First-principles data

Calculations on wurtzite AlN alloyed with Er at 41.7% of the cation sites (zero stress, one Al28Er20N48 special quasirandom structure (SQS)) with r2SCAN+rVV10 (remark: not checked against measurements) yield a lattice constant a of 3.395 Å and a lattice constant c of 5.189 Å. With PBEsol, we obtain for Pca21-phase Hf0.5Zr0.5O2 doped with 6.25% La and 6.25% Al (cation-site basis) and containing 3.12% compensating O vacancies (O-site basis) (zero stress, one Hf14Zr14La2Al2O62 special quasirandom structure (SQS)) (remark: not checked against measurements; the polar phase is strongly distorted) a lattice constant a of 5.246 Å, a lattice constant b of 5.056 Å and a lattice constant c of 5.094 Å. With r2SCAN, we obtain for A15 Nb3Ir a lattice constant a of 5.149 Å. Experimentally, Nb3Ir (Pm-3n) has a = 5.135 Å (experimental value quoted from ICSD 640833). Calculations on wurtzite GaN alloyed with Mg and Si at 8.33% and 8.33% of the cation sites, respectively ((0001) film, equibiaxial strain 0%, one SQS realization, cell contents Ga40Mg4Si4N48) with r2SCAN (remark: not checked against measurements) yield a lattice constant a of 3.176 Å and a lattice constant c of 5.169 Å. Calculations on wurtzite AlN with Ca on 12.5% of the cation sites and Sn on 12.5% of the cation sites (stress-free, one quasi-random Al36Ca6Sn6N48 cell) with r2SCAN+rVV10 (remark: not checked against measurements) yield a lattice constant a of 3.237 Å and a lattice constant c of 5.146 Å. Calculations on a perovskite-type SrTiO3/SrHfO3 superlattice with (111) interfaces (layers 1 and 1 cation planes thick, unstressed P21/c cell, pseudo-cubic axes ordered a ≤ b ≤ c) with LDA (remark: not checked against measurements) yield a lattice constant a of 3.940 Å, a lattice constant b of 3.952 Å, a lattice constant c of 3.952 Å, a volume per formula unit of 61.54 Å³, a mean bond angle at the anions that join octahedra of 161.7 degrees and a largest deviation of a cell angle from 90° of 0.1 degrees. Calculations on ZrO2 (polar orthorhombic Pca2₁) doped with Sc on 6.25% of the cation sublattice and charge-balanced by vacancies on 1.56% of O sites ((111) film, equibiaxial strain -2%, one SQS realization, cell contents Zr30Sc2O63) with LDA (remark: not checked against measurements) yield a lattice constant a of 5.155 Å, a lattice constant b of 4.976 Å and a lattice constant c of 5.019 Å. With r2SCAN, we obtain for La2Ni3 [Cmce] (a < c < b) a lattice constant a of 4.961 Å, a lattice constant b of 9.640 Å and a lattice constant c of 7.929 Å. As measured, La2Ni3 (Cmce) has a = 5.114, b = 9.732, c = 7.907 Å (diffraction, on the paper's own axes). Calculations on layered hexagonal (held flat) ZnO with uncompensated vacancies on 4.17% of the O sites (no external stress, supercell composition Zn48O46) with PBEsol (remark: not checked against measurements) yield a lattice constant a of 3.384 Å and a lattice constant c of 4.506 Å. Calculations on rock salt Ga0.75Sc0.25N with compensating vacancies on 2.08% of the cation sites and compensating vacancies on 2.08% of the N sites (stress-free, one quasi-random Ga35Sc12N47 cell) with PBEsol yield a lattice constant a of 4.299 Å. With r2SCAN+rVV10, we obtain for the perovskite phase of BaZrO3 (biaxially strained (111) film, ε = +2%, space group R-3c, pseudo-cubic frame with a ≤ b ≤ c) (remark: not checked against measurements) a lattice constant a of 4.231 Å, a lattice constant b of 4.231 Å, a lattice constant c of 4.231 Å, a volume per formula unit of 75.69 Å³, a mean bond angle at the anions that join octahedra of 176.8 degrees and a largest deviation of a cell angle from 90° of 1.3 degrees. With r2SCAN, we obtain for Mo2GaC MAX phase [P63/mmc] a lattice constant a of 3.059 Å and a lattice constant c of 13.071 Å. In the lab, Mo2GaC (P63/mmc) shows a = 3.01, c = 13.18 Å (MAX phase). With PBEsol, we obtain for wurtzite GaN alloyed with B at 8.33% of the cation sites ((0001) film, equibiaxial strain -3%, one SQS realization, cell contents Ga44B4N48) (remark: not checked against measurements) a lattice constant a of 3.036 Å and a lattice constant c of 5.179 Å. With r2SCAN+rVV10, we obtain for wurtzite GaN alloyed with Be and Ti at 8.33% and 8.33% of the cation sites, respectively (zero stress, one Ga40Be4Ti4N48 special quasirandom structure (SQS)) (remark: not checked against measurements) a lattice constant a of 3.162 Å and a lattice constant c of 5.122 Å. Calculations on GaN, layered hexagonal, buckling suppressed by constraint, B dopant on 4.17% of cation sites (film constrained in plane to the (0001) net of the wurtzite phase, equibiaxial strain 0%, alloy modeled by one Ga46B2N48 SQS) with LDA (remark: not checked against measurements) yield a lattice constant a of 3.127 Å and a lattice constant c of 5.103 Å. Calculations on wurtzite AlN alloyed with Sr and Sn at 8.33% and 8.33% of the cation sites, respectively (zero stress, one Al40Sr4Sn4N48 special quasirandom structure (SQS)) with LDA (remark: not checked against measurements) yield a lattice constant a of 3.186 Å and a lattice constant c of 5.096 Å. Calculations on Ti2SnC MAX phase [P63/mmc] with r2SCAN yield a lattice constant a of 3.165 Å and a lattice constant c of 13.729 Å. In experiments on it, a = 3.163, c = 13.675 Å. With RPBE, we obtain for ThCr2Si2-type ScCo2Si2 a lattice constant a of 3.800 Å and a lattice constant c of 9.6755 Å. With r2SCAN+rVV10, we obtain for rutile-phase TiO2 with 1 substitutional Si on the Ti sublattice per 8-formula-unit supercell ((110) film biaxially strained by 0%, space group C2/m, indexed on the ideal rutile cell with a ≤ b) (remark: not checked against measurements; for one orientation of the dopants) a lattice constant a of 4.539 Å, a lattice constant b of 4.539 Å, a lattice constant c of 2.921 Å, a volume per formula unit of 30.09 Å³ and a largest deviation of a cell angle from 90° of 0.2 degrees. With PBEsol, we obtain for fluorite-type ScH2 [Fm-3m] a lattice constant a of 4.726 Å. In the lab, it shows a = 4.783 Å (fluorite type). With LDA, we obtain for Hf-doped wurtzite Al0.75Sc0.25N with Hf on 6.25% of cation sites and charge-compensating vacancies on 2.08% of cation sites ((0001) film, equibiaxial strain +1%, one SQS realization, cell contents Al32Sc12Hf3N48) (remark: not checked against measurements) a lattice constant a of 3.291 Å and a lattice constant c of 4.781 Å. Calculations on Al0.83Sc0.17N, layered hexagonal, buckling suppressed by constraint, La dopant on 2.08% of cation sites (zero stress, one Al39Sc8LaN48 special quasirandom structure (SQS)) with PBEsol (remark: not checked against measurements) yield a lattice constant a of 3.390 Å and a lattice constant c of 4.248 Å. Calculations on wurtzite Al0.67Sc0.33N with 4.17% Mg on the cation sublattice and 4.17% O on the anion sublattice (zero stress, one Al30Sc16Mg2N46O2 special quasirandom structure (SQS)) with PBEsol (remark: not checked against measurements) yield a lattice constant a of 3.288 Å and a lattice constant c of 4.931 Å. With r2SCAN, we obtain for wurtzite Al0.67Sc0.33N with Lu on 4.17% of the cation sites (stress-free, one quasi-random Al30Sc16Lu2N48 cell) (remark: not checked against measurements) a lattice constant a of 3.293 Å and a lattice constant c of 5.017 Å.